TiVZn6 in P4/mmm, [110] axis strained uniaxially by +0.5% by DFT (r2SCAN) => computed band gap 0.0 eV
WPtPd in Imm2, (001) biaxial strain, ε = -1.2% by DFT (r2SCAN) => computed band gap 0.0 eV
Ga2AlN3 in P3m1, uniaxial strain ∥ [11-20]: +3%, transverse dimensions constant by GW (G0W0 from PBEsol) => computed band gap 3.5 eV [expt.: Ga2AlN3 (alloy, P63mc): band gap = 4.09 eV (film, photoluminescence peak)]
Li4CaSe2I2 in P4/mmm, at the lattice parameters of Li4SrSe2I2 by GW (G0W0 from PBE) => computed band gap 4.6 eV
NiCO3 in R-3c, spins ferromagnetic by DFT-PBE => computed band gap 1.0 eV
Ga3Al3P5As in P3m1 by DFT-PBEsol => computed band gap 1.2 eV
ordered PbZr0.5Hf0.5O3 in P4mm by revPBE => computed band gap 2.3 eV
Zr10CrSb5 in I422, [110] axis strained uniaxially by +1% by DFT-PBEsol => computed band gap 0.0 eV
BaMnSb2 in I4/mmm, (001) biaxial strain, ε = +2.4% by DFT-PBE (remark: not the ground state) => computed band gap 0.0 eV
BaS in Pm-3m by GW (G0W0 from LDA) => computed band gap 2.8 eV [expt.: BaS (phase not stated): band gap = 3.81 eV (2 K, indirect, X-Γ)]
rock-salt zinc oxide, +4.5% (001) biaxial strain, out-of-plane dimension fixed by GW (G0W0 from PBE) => computed band gap 1.3 eV [expt.: unstrained ZnO (P63mc): band gap = 3.34 eV]
BaCdAsF in P4/nmm by DFT-PBEsol => computed band gap 0.9 eV